NaHMn2O5 [Cm] / BLYP (remark: not the ground state) / density of states N(E) averaged over approximately EF ± 0.2 eV 0.234 states/eV per atom / spin polarization around the Fermi energy 33.70 % / maximum site-projected spin moment 2.833 μB
GaIn2P3 [P3m1], +1% (0001) biaxial strain / DFT-PBE / lattice parameter along the a axis 4.147 Å / unit cell dimension c 10.03 Å / density 4.362 g/cm^3 / mean nearest-neighbour distance 2.488 Å / shortest Ga nearest-neighbour distance 2.383 Å / longest center-to-vertex distance in the Ga coordination polyhedron 2.497 Å
CuPt-ordered InGaP2 [R3m], -1.5% biaxial strain in the (0001) plane / WC / computed energy band gap 0.7 eV; vs lab value: unstrained Ga0.5In0.5P (CuPt-ordered, R3m): band gap 1.85 eV (298 K, ordered alloy, smallest gap observed)
Ga3InP4 [P-4m2] / DFT-PBEsol / G_VRH 46.20 GPa / Young's modulus E in the Hill approximation 116.2 GPa / elastic stiffness c11 149.5 GPa / elastic stiffness c12 29.81 GPa / elastic stiffness c13 58.49 GPa
Sn3GeS8 [P2/m] / PBE+D3(BJ) / orientationally averaged effective hole mass (harmonic average) 0.861 m0
LiNbO3 (lithium niobate) [C2/m], -1% (001) biaxial strain / DFT-PBE / computed Eg^dir 3.781 eV; vs lab value: unstrained LiNbO3 (R3c): smallest direct gap 3.9 eV (single crystal, 298 K, direct transition)
simple cubic antimony / DFT-PBE / lattice parameter along the a axis 3.110 Å / density 6.719 g/cm^3 / mean nearest-neighbour distance 3.110 Å; vs lab value: a = 3.16 Å (diffraction); Sb (grey, R-3m): density 6.69 g/cm³
In3P2As [Cc] / WC / computed Eg^dir 0.193 eV
Zr3HfS8 [Amm2] / AM05 / computed energy band gap 0.8 eV
TiSi (titanium monosilicide) [Cmmm] / AM05 / wavenumber of the lowest-lying optical phonon at the Brillouin zone centre (negative if imaginary) 158.7 cm-1
ReWS2Te2 [Pm] / PBE+D3(BJ) / E_form -0.3 eV per atom
PbSi3C3Sn [P3m1] / rev-vdW-DF2 / volume per atom 16 Å3/atom
Ni3Pd3PtFe [P-4m2], +1.5% shear, axes [001] and [100] / DFT-PBE / mean nearest-neighbour distance 2.646 Å / shortest Pd nearest-neighbour distance 2.645 Å / longest center-to-vertex distance in the Pd coordination polyhedron 2.709 Å
PbCs2O3 [Cmcm] / DFT-PBEsol / lattice parameter along the a axis 11.27 Å / b 7.758 Å / unit cell dimension c 6.075 Å / density 6.515 g/cm^3 / mean nearest-neighbour distance 2.383 Å / shortest Pb nearest-neighbour distance 2.044 Å
33R-silicon carbide, ε = +3% along [11-20], all other strain components zero / DFT (r2SCAN) / computed energy band gap 2.1 eV; vs lab value: unstrained SiC (33R, R3m): band gap 3.0 eV (4.2 K, exciton energy gap)
Zr3HfSi4 [Pm] / DFT-PBEsol / Zr-site bond length averaged over the 7 nearest neighbours 2.762 Å